DFT results

compound & space group & system & measured & method & remark & result \\
\hline
Bi₂OS₂ & P4/nmm, tetragonal & biaxially strained by +2% in the (001) plane & - & r2SCAN+D3(BJ) & - & volume 22 A^3/atom \\
InRb₂Sr & P4/mmm, tetragonal & - & - & PET-OMat-S (machine-learned potential) & - & volume 56 A^3/atom \\
Nb₂Ta₅ & R3̄m, rhombohedral & - & - & PBEsol & - & volume 18 A^3/atom \\
B₂HfO₆Sr & R3̄c, rhombohedral & - & - & PBEsol & without LO-TO splitting & highest optical phonon frequency at Γ 1241 1/cm \\
Pd & Fm-3m & - & - & MS2 & - & electronic DOS in a window of about ±0.2 eV centered on the Fermi energy 2.087 states/eV per atom; average Fermi velocity 2.997 10⁵ m/s \\
ThCr2Si2-type As₂LaNi₂ & - & biaxially strained by -1.5% in the (001) plane & - & r2SCAN & without LO-TO splitting & highest optical phonon frequency at Γ 243 1/cm \\
alpha-IrV & - & - & volume = 13.67 Å³/atom (diffraction) & r2SCAN+SOC & - & volume 14 A^3/atom \\
Na4H2O2BrCl & Pm & - & - & LDA & - & volume 15 A^3/atom \\
Ru₂SiZr & Fm3̄m, cubic & - & - & MS-B86bl & - & volume 15 A^3/atom \\
Cd₃HgTe₆Zn₂ & Cm, monoclinic & - & - & Stillinger-Weber (force field) & - & lowest zone-center optical phonon frequency (negative if imaginary) 44.02 1/cm \\
S₃W & Im3̄, cubic & - & - & PBEsol & - & volume 18 A^3/atom \\
ordered Sn₀.₂₅Si₀.₇₅ & R3̄m, rhombohedral & biaxially strained by +3% in the (0001) plane, cell otherwise fixed & - & HSE06 & - & calculated band gap Eg 0.6 eV \\
Pd₂Tl₃ & P3̄m1, trigonal & biaxially strained by -2.4% in the (101̄0) plane & - & vdW-DF & - & electronic DOS in a window of about ±0.2 eV centered on the Fermi energy 0.359 states/eV per atom; energy relative to the unstrained structure 5.137 meV per atom; average in-plane stress (tensile positive) -1.407 GPa \\
Al₂Nb₅V & I4/mmm, tetragonal & - & - & r2SCAN+rVV10 & - & E_f -0.2 eV/atom \\
B2 CoHf & Pm3̄m, cubic & - & - & WC & - & electronic DOS in a window of about ±0.4 eV centered on the Fermi energy 0.905 states/eV per atom; spin polarization ratio near the Fermi energy -0.61 %; largest local spin magnetic moment μ_spin 0.961 μB \\
cubic CaO₃Si perovskite & Pm3̄m, cubic & - & CaO3Si (wollastonite, P-1): static permittivity = 6 & LDA & - & static dielectric constant ε0 20 \\
Ta2MoO8 & Cmm2 & - & - & r2SCAN & - & E_f -2.7 eV/atom \\
CuO₂Sr & Cmcm, orthorhombic & - & - & optPBE-vdW & doubtful: a missing or small moment may come from starting with too little spin, or none & electronic DOS in a window of about ±0.2 eV centered on the Fermi energy 0.183 states/eV per atom \\
Ti2Pt2GeSi & P-4m2 & +2.4% biaxial strain in the (001) plane & - & PBEsol & - & volume 17 A^3/atom \\
Co₂GaNb₂Sb & I4̄2d, tetragonal & - & - & PBEsol & - & second-order elastic constant C33 318.3 GPa; second-order elastic constant C44 84.17 GPa; Poisson's ratio νH in the Hill approximation 0.281; longitudinal sound velocity vl (polycrystalline) 5.971 km/s; isotropic aggregate VS 3.295 km/s; Debye temperature (elastic) 433.0 K \\
Al₂As₃In₂P & C2/m, monoclinic & biaxially strained by +2.4% in the (001) plane & - & PBEsol & - & electronic DOS in a window of about ±0.2 eV centered on the Fermi energy 0.409 states/eV per atom; energy relative to the unstrained structure 9.598 meV per atom; average in-plane stress (tensile positive) 3.191 GPa \\
Ag₂BaSi₂ & I4/mmm, tetragonal & - & - & rev-vdW-DF2 & - & lowest zone-center optical phonon frequency (negative if imaginary) 69.67 1/cm \\
GeMgN₂ & I4̄2d, tetragonal & - & - & LDA & - & hole effective mass mh* harmonically averaged over directions 0.564 m_e; shear modulus (VRH average) 82.51 GPa; VRH Young's modulus 212.7 GPa; second-order elastic constant C11 257.0 GPa; second-order elastic constant C12 112.2 GPa; second-order elastic constant C13 146.9 GPa \\
Au₂S₃Si & Cmc2₁, orthorhombic & - & - & LDA & doubtful: it relaxed to a cell whose proportions differ from the given one's by over 8% & volume 21 A^3/atom \\